| crystal | symmetry | case | theory | remark | result | experimental value |
|---|---|---|---|---|---|---|
| PtSr2N2(110) surface | I4/mmm | - | r²SCAN | - | valence band maximum below the vacuum level 2.81 eV | - |
| AlGa3P4 | I-42m | N_i | r²SCAN, against HSE06's band edges | - | donor ionisation energy (EC − ED) 2.13 eV; acceptor ionization energy 1.36 eV; deepest defect transition level, from the nearer of the VBM and CBM 0.93 eV | - |
| TiHf5N6 | C2/m | - | HSE06 | - | calculated Eg 0.00 eV | - |
| TaSc3N4 | Cmmm | - | r²SCAN | - | surface energy of the most stable facet and termination 1.37 J/m2; Φ (lowest-energy face, lowest-energy termination) 1.96 eV | - |
| YIn23Al8P32 | P-42m | - | r²SCANh | - | calculated Eg 2.26 eV | - |
| Na2SO3 | P-3 | - | r²SCAN+rVV10 | - | shear modulus μ 25 GPa; Young's modulus 64 GPa | - |
| chalcostibite CuSbS2 | - | V_S^×, S-rich | r²SCAN | - | defect formation energy 1.92 eV | - |
| Rb4SBr2 | I4_1/amd | - | DD-r²SCANH with spin-orbit coupling | - | calculated Eg 4.48 eV | - |
| Pt3Fe3V2 | Pmmm | - | r²SCAN | - | E_form -0.42 eV per atom | - |
| VSnO4 | P-1 | v_V^×, V-rich | r²SCAN+U | - | defect formation energy 8.16 eV | - |
| V7Cr | I4/mmm | - | PBEsol | - | average volume per atom 12.7 Å³ per atom | - |
| wurtz-stannite MgCu2SiS4 | - | Li_i | r²SCAN, against HSE06's band edges | - | donor ionisation energy (EC − ED) 0.56 eV; acceptor ionization energy 2.50 eV; deepest defect transition level, from the nearer of the VBM and CBM 0.56 eV | - |
| W7SnSi16O48 | C2 | - | r²SCAN+U | - | E_form -2.66 eV per atom | - |
| hexagonal TiB2 | - | - | r²SCAN | - | shear modulus μ 268 GPa; Young's modulus 599 GPa | shear modulus = 259 GPa (polycrystal, dynamic resonance), Young's modulus = 560 GPa (298 K) |
| SrGaP | Pnma | - | r²SCAN | - | lowest E_f (antisite pair) 2.93 eV | - |
| Zn4RbP3 | P4/mmm | - | QSGW with the vertex | - | Eg (QSGW with vertex corrections) 1.27 eV; minimum direct band gap from QSGW with vertex corrections 1.27 eV | - |
| LiSbS2 | R-3 | - | derived from HSE06, and from the study of doping limits (r²SCAN+rVV10, against HSE06's band edges) | - | doping-limit window width 0.14 eV | - |
| MoZrN | P4/nmm | - | HSE06 | - | calculated Eg 0.00 eV | - |
| GaMn3Cr2 | P-3m1 | elements: metals | r²SCAN | - | lowest E_f (antisite pair) 0.22 eV | - |
| chalcopyrite GaCuTe2(110) surface | I-42d | - | r²SCAN | - | semilocal ionisation potential IP = E_vac − EV 4.76 eV; depth of the conduction band minimum below the vacuum level in semilocal DFT 4.04 eV | - |
| CdK6Te4 | P6_3mc | - | r²SCAN | - | calculated direct gap Eg^dir 2.07 eV | band gap = 2.51 eV (powder, optical) |
| Cs2HfF6 | P-3m1 | - | r²SCAN+rVV10 | - | E_form -3.76 eV per atom | - |
| Al2Tc | Immm | - | r²SCAN | - | average volume per atom 14.3 Å³ per atom | - |
| PdTb2Ge2 | C2/m | - | r²SCAN | 4f moments left out | magnetization M 0.10 Bohr magnetons per atom | - |
| TaRuO4 | Cmmm | - | r²SCAN | - | bulk modulus B 249 GPa | - |
| AlRh2Ge2 | P-3m1 | - | r²SCAN, from the Fermi surface | - | mean plasma frequency 4.61 eV | - |
| HgAg2GeSeS3(001) surface | P1 | - | r²SCAN+rVV10 | may be polar | surface energy σ 0.50 J/m2 | - |
| Ti5Ge | Cmmm | - | r²SCAN | - | crystal density 5.21 g/cc; decomposition energy (negative if stable) 67 meV per atom; E_coh 4.82 eV per atom; density of states at the Fermi level 0.77 per eV per atom | - |
| GaZr4C2(130) surface | Cmcm | - | r²SCAN+rVV10 | - | vacuum work function 3.80 eV | - |
| Y4AgTe | P21/m | - | r²SCAN+rVV10 | the magnetic order is undecided | magnetization M 0.03 Bohr magnetons per atom | - |
| InMgAgSe3(010) surface | Cm | - | r²SCAN | - | depth of the conduction band minimum below the vacuum level in semilocal DFT 4.79 eV; semilocal ionisation potential IP = E_vac − EV 5.46 eV | - |
| La7LuTa8O8N16 | Cm | (12-1) surface | r²SCAN | - | surface energy σ 1.44 J/m2 | - |